Simulation summary

With HSE06+D3, we obtain for C₆H₁₀N₄O in P1̄ (at 1 gigapascals) an atomic volume of 8.8 A^3/atom. In experiments on C6H10N4O (P-1) at ambient pressure, the volume is 10.34 Å³/atom (123 K, diffraction).

Calculations on NbRuMo₄ in Cmmm with HSE06 yield an atomic volume of 15.4 A^3/atom.

Calculations on In₂Ga₃N₅ in R3m (uniaxial [112̄0] strain of -0.5%) with GFN1-xTB (tight binding) yield a strain energy of 0.124 meV atom⁻¹ and a tension-positive uniaxial stress of -0.556 GPa.

Calculations on Zr₂Ti₂CrN₅ in Cm (magnetic ordering: UUD) with HSE06 yield a maximum local spin moment of 2.350 Bohr magnetons.

With GGA-PBEsol, we obtain for ZrPt₂Ga in P4₂/mmc an electronic DOS in a window of about ±0.4 eV centered on the Fermi energy of 0.555 states/eV per atom, a G_H of 51.91 GPa, a polycrystalline Young's modulus (Hill) of 142.7 GPa, a C11 of 235.7 GPa, a C12 of 190.5 GPa and a C13 of 121.7 GPa.

With HSEsol, we obtain for CsRbIn₂Br₄ in C2 (C2 ordering, 67% unlike pairs) a calculated band gap E_g of 2.77 eV.

With r²SCAN, we obtain for Y₃C₂ in R3̄m an E_form of -0.49 eV/atom.

With EAM (force field), we obtain for Pt₃Ag₂Cu₂ in C2/m an atomic volume of 14.4 A^3/atom.

Calculations on Li₇Cu in C2/m with PET-OMat-S (machine-learned potential) yield a G_H of 6.86 GPa, a polycrystalline Young's modulus (Hill) of 18.12 GPa, a polycrystalline Poisson's ratio ν (Hill average) of 0.320, an aggregate compressional wave velocity V_P of 4.434 km/s, a transverse acoustic velocity v_T in polycrystalline form of 2.281 km/s and a Debye characteristic temperature from elastic data of 292.1 K.

With MACE-MPA-0 (machine-learned potential), we obtain for Ga2Al4P3As3 in Cm a Debye characteristic temperature from elastic data of 397.5 K.

Calculations on C₁₄H₂₄N₂NiO₁₅P₄ in C2/c with M08-SO yield a maximum local spin moment of 1.736 Bohr magnetons.

With GGA-PBEsol, we obtain for GaAlAsSb in P3m1 (remark: without LO-TO splitting) a highest-frequency Γ mode without LO–TO splitting of 353 cm-1.

With r²SCAN, we obtain for Cd₅S₄Se in R3m (+1% biaxial (0001) strain at constant perpendicular cell length) a mean distance to the closest neighbouring atom of 2.571 angstrom, a shortest S–neighbor distance in the first coordination shell of 2.557 angstrom and a largest S–ligand distance in the first coordination shell of 2.577 angstrom.

Calculations on Ca2Cu5Al2 in P4/mmm with rSCAN yield a calculated band gap E_g of 0.00 eV.

With rVV10+SOC, we obtain for AmNTe in P4/nmm a calculated band gap E_g of 0.00 eV.

With EAM (force field), we obtain for PtCuAl₆ in P4/mmm a bulk modulus B of 97 GPa.

With HSE06, we obtain for Bi₂LaGaO₆ in R3 (fixed Bi₂LaAlO₆ cell) a calculated direct band gap of 4.157 eV and a median optical transition energy of 8.015 eV.

With MACE-MPA-0 (machine-learned potential), we obtain for CdB₂O₄ in Cccm a lowest ω_opt(Γ) (< 0 if imaginary) of 47.74 cm-1.

Calculations on Ga₂Se₂Te in I4₁md (+1% isotropic strain within the (100) plane) with GGA-PBEsol (remark: doubtful) yield a CBM effective mass of 0.36 mₑ.

Calculations on HgInTeI in P3m1 (+0.8% isotropic strain within the (0001) plane) with r2SCAN+D3(BJ) yield an atomic volume of 37.1 A^3/atom.

With r2SCAN+SOC, we obtain for Sc₆Bi₂SbTe₃ in C2/m (-1.5% isotropic strain within the (001) plane) a calculated band gap E_g of 0.00 eV.

Calculations on Pd₂Se₃ in R3̄m with HSE06 yield a calculated band gap E_g of 0.00 eV.

Calculations on ZrLiGe in I4/mmm with PET-OMat-S (machine-learned potential) yield a G_H of 44.97 GPa, a polycrystalline Young's modulus (Hill) of 111.6 GPa, a C11 of 128.2 GPa, a C12 of 87.70 GPa, a C13 of 27.67 GPa and a C33 of 118.5 GPa.

Calculations on Sn₂SSe₃ in Pmn2₁ with rev-vdW-DF2 yield a calculated band gap E_g of 0.33 eV.